B1 hafnium mononitride, +1.8% shear, axes [001] and [110] | DFT (PBEsol) | lowest optical phonon at the zone centre (negative if imaginary): 510.7 cm⁻¹
Rb2KAu3Bi2 (space group R-3m) | DFT (r2SCAN) | volume: 34 Å³/atom
CdBe3S3Se (space group Pmm2), +3% [100] uniaxial strain | DFT (PBEsol) | lowest optical phonon at the zone centre (negative if imaginary): 68.73 cm⁻¹
TiIrGe (space group P-6m2), +0.75% [0001] uniaxial strain | WC | density of states within about 0.2 eV of the Fermi level: 0.704 states/eV per atom | mean Fermi velocity: 3.991 10⁵ m/s
In4NAs3 (space group Amm2) | MACE-MPA-0 (machine-learned potential) (remark: without LO-TO splitting) | top optical phonon: 411 cm-1
MgZr2Rh (space group P4mm), +1.5% [110] uniaxial strain | LAK | density of states within about 0.2 eV of the Fermi level: 0.442 states/eV per atom | mean Fermi velocity: 4.279 10⁵ m/s
4H-tin(IV) sulfide (space group P6_3mc), under 3 GPa pressure | HSE06+D3(BJ) | calculated band gap: 1.8 eV; vs observed: SnS2 (4-layer polytype, P63mc) at ambient pressure: band gap 2.22 eV (optical absorption)
MnFePt4Ni4 (space group P2/m) | hybrid DFT (HSE06) (remark: not the ground state) | net moment: 1.2 μB/atom
SrAu3 (space group R-3m) | hybrid DFT (HSE06) (remark: doubtful: it includes the strain energy of another functional's geometry) | energy of formation: -0.5 eV/atom
ordered ZnS0.25Se0.5Te0.25 (space group Pmm2) | DFT (PBEsol) | calculated band gap: 1.0 eV
Ti3In2Al (space group P4/mmm) | DFT (r2SCAN) | energy of formation: -0.3 eV/atom
BaMg3C4N8 (space group R-3m) | N12-SX (remark: doubtful: it includes the strain energy of another functional's geometry) | energy of mixing from MgCN2 and BaCN2 in the R-3m structure: 120.9 meV/atom
NbMoPd (space group P4/nmm), under biaxial strain of -2% in the (001) plane | CHGNet 0.3.0 (machine-learned potential) (remark: without LO-TO splitting) | top optical phonon: 167 cm-1
MoSe3 (space group P6322) | SCAN (remark: doubtful: the cell's symmetry or starting geometry may have kept it from a lower structure) | density of states within about 0.2 eV of the Fermi level: 0.649 states/eV per atom
double perovskite K2LiAlH6, under 4.5 GPa pressure | hybrid DFT (HSE06) | calculated smallest direct gap: 4.519 eV
vacancy-ordered double perovskite rubidium hexachloroplatinate(IV) (space group Fm-3m) | DFT (PBEsol) (remark: without LO-TO splitting) | top optical phonon: 340 cm-1
AgAlSiSe4 (space group I-4), -1% [001] uniaxial strain | DFT (r2SCAN) | lattice constant a: 5.846 Å | lattice constant c: 10.12 Å | density: 4.595 g/cm³ | mean distance to the nearest neighbour: 2.360 Å | shortest distance from Si to its first shell of neighbours: 2.289 Å | longest distance from Si to its first shell of neighbours: 2.289 Å
zinc telluride (space group Pmmn) | hybrid DFT (HSE06) | calculated band gap: 2.1 eV; vs observed: ZnTe (cubic, F-43m): band gap 2.26 eV (300 K)
NbRuMo2 (space group F-43m) | DFT (PBEsol) | volume: 15 Å³/atom
V3PdAu (space group Fmm2) | SevenNet-0 (machine-learned potential) | highest zone-centre vibration of the computed cell: 402.4 cm⁻¹
elpasolite Cs2KScCl6 (space group Fm-3m) | TPSS | volume: 34 Å³/atom
CsNaPH (space group P3m1) | MACE-MPA-0 (machine-learned potential) | energy of formation: -0.4 eV/atom
Zn3PI3 (space group Pm) | GLLB-SC | hole mass (harmonic mean over directions): 0.445 m_e
ordered Mg0.5Hg0.5S (space group P-4m2) | DFT (PBEsol) | elastic constant C13: 51.96 GPa | elastic constant C33: 65.24 GPa | elastic constant C44: 24.55 GPa | Poisson's ratio (Hill average): 0.370 | longitudinal speed of sound in a polycrystal: 4.016 km/s | transverse speed of sound in a polycrystal: 1.824 km/s
ordered IrPTe0.75S0.25 (space group R3), under biaxial strain of +3% in the (0001) plane | DFT (r2SCAN) | energy relative to the unstrained cell: 27.78 meV/atom | mean in-plane stress, positive in tension: 7.911 GPa
Si3GeTe4I4 (space group P1) | BEEF-vdW | energy of formation: -0.3 eV/atom
Cd2Sc3InO8 (space group R-3m), -2.4% biaxial strain in the (0001) plane | DFT (PBEsol) | lowest optical phonon at the zone centre (negative if imaginary): 95.32 cm⁻¹ | mean electronic relative permittivity: 4.649 | long-wavelength refractive index (mean over directions): 2.156 | birefringence (extraordinary less ordinary index): 0.060
boron nitride (space group P-6m2), +1% [0001] uniaxial strain | DFT-LDA (remark: without LO-TO splitting) | top optical phonon: 1382 cm-1; vs observed: unstrained BN (hexagonal, AA' stacking, P63/mmc): highest zone-centre phonon 1367 cm⁻¹ (infrared spectroscopy)
Sr2Ni2In5Sn (space group C2) | MACE-MPA-0 (machine-learned potential) | transverse speed of sound in a polycrystal: 1.736 km/s | elastic Debye temperature: 197.5 K
Ta2CSe2 (space group R-3m) | rVV10 | elastic constant C33: 61.46 GPa | elastic constant C44: 9.83 GPa | Poisson's ratio (Hill average): 0.272
CsRbHfCl2I4 (space group Cm) | DFT (r2SCAN) | hole mass (harmonic mean over directions): 1.400 m_e | highest zone-centre vibration of the computed cell: 292.0 cm⁻¹ | energy of mixing from Rb2HfCl2I4 and Cs2HfCl2I4 in the C2/m structure: 1.511 meV/atom
ε-cobalt monosilicide, -2.4% [110] uniaxial strain | GFN1-xTB (tight binding) | energy relative to the unstrained cell: 4.279 meV/atom | uniaxial stress, positive in tension: -4.936 GPa